{"compound": "BaRh2GaAs", "space_group": "I4mm", "method": "LAK", "density of electronic states g(E) within roughly 0.2 eV on either side of the Fermi level [states/eV per atom]": 0.256}
{"compound": "TiNb₄", "space_group": "R3̄m, #166", "method": "PET-OMAD-S (machine-learned potential)", "minimum optical phonon frequency ω_min at the Γ point (imaginary modes negative) [1/cm]": 115.5}
{"compound": "CdHg2MgSSe3", "space_group": "Pm", "method": "PBEsol", "bulk modulus B0 [GPa]": 51}
{"compound": "LaCd₂SnGe", "space_group": "I4mm, #107", "method": "LDA", "average volume per atom [A^3/atom]": 24}
{"compound": "Nb₂WAlC₂", "space_group": "P6₃mc, #186", "method": "PET-OMAD-S (machine-learned potential)", "C44 [GPa]": 152.1, "Poisson's ratio from the Hill-averaged bulk and shear moduli": 0.258, "longitudinal wave speed cL in a polycrystal [km s⁻¹]": 6.291, "S-wave velocity of the polycrystalline material [km s⁻¹]": 3.593, "Debye temperature from elastic wave velocities [K]": 508.2}
{"compound": "Nb₆C₃N₂", "space_group": "C2/m, #12", "method": "PBEsol", "Debye temperature from elastic wave velocities [K]": 648.1}
{"compound": "Sr₃BAsO₃", "space_group": "P6₃/mmc, #194", "method": "PBEsol", "remark": "without LO-TO splitting", "highest phonon wavenumber at q = 0 (without LO–TO splitting) [1/cm]": 1237}
{"compound": "pyrite FeS₂", "method": "r²SCAN", "theoretical smallest direct gap [eV]": 0.986}
{"compound": "ordered AgCl₀.₇₅Br₀.₂₅", "space_group": "I4̄2m, #121", "method": "MACE-MPA-0 (machine-learned potential)", "minimum optical phonon frequency ω_min at the Γ point (imaginary modes negative) [1/cm]": 28.67}
{"compound": "LaIr", "space_group": "R3̄m, #166", "method": "HSE06", "average volume per atom [A^3/atom]": 31}
{"compound": "PtPd", "space_group": "Pmmn, #59", "method": "r²SCAN", "remark": "without LO-TO splitting", "highest phonon wavenumber at q = 0 (without LO–TO splitting) [1/cm]": 207}
{"compound": "LiHgBiF6", "space_group": "P3", "system": "+1% uniaxial strain along [0001]", "method": "PBEsol", "remark": "without LO-TO splitting", "highest phonon wavenumber at q = 0 (without LO–TO splitting) [1/cm]": 405}
{"compound": "La₃Hg₂", "space_group": "I4/mmm, #139", "method": "HSEsol", "theoretical E_gap [eV]": 0.0}
{"compound": "RaAlInTe₄", "space_group": "I222, #23", "system": "uniaxial strain ε = +2.4% along [100]", "method": "r2SCAN+rVV10", "elastic strain energy [meV atom⁻¹]": 3.308, "uniaxial stress (+ tensile, − compressive) [GPa]": 1.180}
{"compound": "rhombohedral Sb₂Te₃", "space_group": "R3̄m, #166", "system": "uniaxial strain ε = -1.6% along [11̄00]", "experimental value": "unstrained Sb2Te3 (R-3m): volume = 31.97 Å³/atom (302 K, diffraction)", "method": "r2SCAN+D3(BJ)", "average volume per atom [A^3/atom]": 33}
{"compound": "Zr₂SnAsTe₂", "space_group": "P4̄m2, #115", "method": "r2SCAN+D3(BJ)", "average volume per atom [A^3/atom]": 23}